Calculated properties

Compound, Space group, Case, Theory, Remark, Result, experiment
MnLaC, No. 129, -, r²SCAN+rVV10, -, cell volume per atom 17.4 Å^3/atom, -
ThSi2, P6/mmm, -, DFT-r2SCAN, -, ρ 7.81 g/cm³; energy relative to competing phases -30 meV per atom; cohesive energy (E_coh) 5.72 eV atom⁻¹; DOS(EF) 0.43 per eV per atom, "density 7.828 g/cm³ (hexagonal, X-ray)"
vysotskite (PdS), P42/m, -, DFT-r2SCAN, -, cell volume per atom 17.4 Å^3/atom, volume 17.07 Å³/atom (diffraction)
Mo17MnN36, No. 8, -, DFT-r2SCAN, -, formation energy from the elements -0.36 eV atom⁻¹, -
ZnCd7Cu16Si8S32, No. 8, -, DFT-HSE06, -, magnetic moment 0.00 Bohr magnetons per atom, -
TaZr3C4(100), No. 221, -, the study of adsorption in HSE06+D4 (starting from r²SCAN's structures), -, H adsorption energy (HSE06+D4) -0.52 eV, -
SnSbSe2Cl, Pnma, -, r²SCAN+rVV10, -, ρ 4.90 g/cm³; energy relative to competing phases 35 meV per atom; cohesive energy (E_coh) 3.17 eV atom⁻¹, -
GaMnCuS3, No. 20, -, r²SCAN+rVV10, -, energy separation to the next conduction band at the CBM 0.24 eV; minimum energy spacing between the highest and second-highest valence bands near the band edge 0.02 eV; mh* along the lightest direction 1.73 m_0; highest hole effective mass in any crystal direction 2.42 m_0; absolute VBM offset between spin channels 0.00 eV; vertical energy spacing from the valence band edge to the next band below 0.10 eV, -
Zn2PdMg, No. 225, -, r²SCAN+rVV10, -, ρ 7.38 g/cm³; energy relative to competing phases 82 meV per atom; cohesive energy (E_coh) 2.77 eV atom⁻¹; DOS(EF) 0.26 per eV per atom, -
Cr2VSi6, No. 21, -, DFT-r2SCAN, the magnetic order is undecided, largest site-resolved magnetic moment 0.44 μB; μ0M 0.11 T; abs(P(EF)) 81 %; min(E_non-FM) − EFM 4 meV per magnetic atom, -
Ga3SiCN3, No. 156, -, r²SCAN+rVV10, -, cell volume per atom 11.0 Å^3/atom, -
SnPbS3, No. 62, -, r²SCAN+rVV10, -, magnetic moment 0.00 Bohr magnetons per atom, -
Ir3Si5(10-1), No. 14, -, DFT-r2SCAN, -, electron work function 4.81 eV, -
wurtz-kesterite ZnAg2SiS4, -, -, "the study of doping limits (r²SCAN, against HSE06's band edges)", -, n-type dopability limit below the conduction-band minimum (CBM) 1.173 eV; p-type doping limit above the VBM 0.30 eV, -
FeMo16W15, No. 216, iron dissolved at low concentration, DFT-PBEsol, with the Fe on Mo, dopant heat of solution ΔH_sol 0.72 eV; E_sol(dopant) at the solubility limit 0.83 eV; change in supercell volume induced by a single dopant atom -3.3 Å³; binding energy E_bind between a dopant atom and a vacancy -0.02 eV, -
Co5Ti4Mg(105), No. 123, -, DFT-r2SCAN, -, surface energy σ 2.21 J/m², -
RuP, Pnma, -, DFT-r2SCAN, -, bulk elastic modulus 207 GPa, -
In4PtSr(010), No. 63, -, DFT-r2SCAN, "on (010), next to In and Sr", "Ea(N2(g) dissociative adsorption, r2SCAN) 2.29 eV; r2SCAN activation energy for dissociation of adsorbed N2 2.54 eV; ETS for N2 dissociation in r2SCAN 2.290 eV", -
Ga4Ti2Zr, No. 139, -, "r²SCAN, at 300 K with vibrations", -, equilibrium volume at 300 K (r2SCAN + phonons) 16.72 Å^3/atom, -
InZnAgSe3, No. 20, carriers: both, "HSE06 with spin-orbit coupling where it matters, over all directions", -, electron effective mass m* 0.12 m_0, -
ZnSrO2, No. 62, -, DFT-HSE06, -, HSE06 Fermi surface complexity factor for electrons 1; minimum eigenvalue of the electron effective mass tensor at the HSE06 level 0.32 m_0; HSE06 electron effective mass along the heaviest direction 0.39 m_0; HSE06 minimum direct CB1–CB2 splitting near the CBM 1.38 eV; assured HSE06 conduction-band complexity factor 1; assured conduction-band density of states effective mass at the HSE06 level 0.35 m_0, -
La2CoO4, P42/ncm, -, r²SCAN+U, -, ρ 6.81 g/cm³; energy relative to competing phases 12 meV per atom, -
BiLa2N, No. 11, non-spin-polarized, DFT-r2SCAN, -, cell volume per atom 27.9 Å^3/atom, -
ScMo, P4/nmm, -, DFT-PBEsol, -, ρ 6.19 g/cm³; energy relative to competing phases -2 meV per atom; DOS(EF) 0.74 per eV per atom, -